Zr₂TiCo₃Cu₆ [Fmmm, #69], under biaxial strain of +1.6% in the (001) plane, other dimensions fixed by HSE06 -> electronic density of states near the Fermi level (within about 0.4 eV) 0.258 states/eV per atom, elastic strain energy 6.936 meV/atom, half-trace of the in-plane stress tensor (compression negative) 5.031 GPa
double perovskite Ba₂MgWO₆ by PET-OMAD-S+D3(BJ) (machine-learned potential) -> volume 12.9 Å^3/atom; vs experiment: volume 13.35 Å³/atom (diffraction)